- CH3Cl (Cmc21, no. 36), at 1.5 gigapascals: optB88-vdW volume 10 Å³ per atom
- C8H12N4 (P-1, no. 2), at 2 gigapascals: HSE06+D3(BJ) volume 8 Å³ per atom [measured: C8H12N4 (P-1) at ambient pressure: volume 9.86 Å³/atom (183 K, diffraction)]